Simulation summary

* monoclinic Cs₂Cd₂SPo₂ (C2/m), +2% uniaxial strain along [001]: LDA volume 37.1 Å³ per atom
* SrPt2Cd3 (P6/mmm): SevenNet-l3i5 (machine-learned potential) volume 23.0 Å³ per atom
* KNa2AsS4 (I-42m): PET-MAD-S 1.6 (machine-learned potential) volume 25.9 Å³ per atom
* rhombohedral Zr₂W₃Al (R3̄m): BEEF-vdW volume 18.4 Å³ per atom
* Sn2Si3C4Ge (R3m), at 6 GPa: optB88-vdW volume 14.3 Å³ per atom
* wurtzite beryllium monoxide: MS-B86bl volume 7.0 Å³ per atom [measured: volume 6.90 Å³/atom (diffraction)]
* tetragonal cadmium diphosphide (I4₁22): r2SCAN volume 22.4 Å³ per atom [measured: CdP2 (Pna21): volume 23.07 Å³/atom (diffraction)]
* trigonal Sn₃C (P3̄m1): HSE06 volume 23.6 Å³ per atom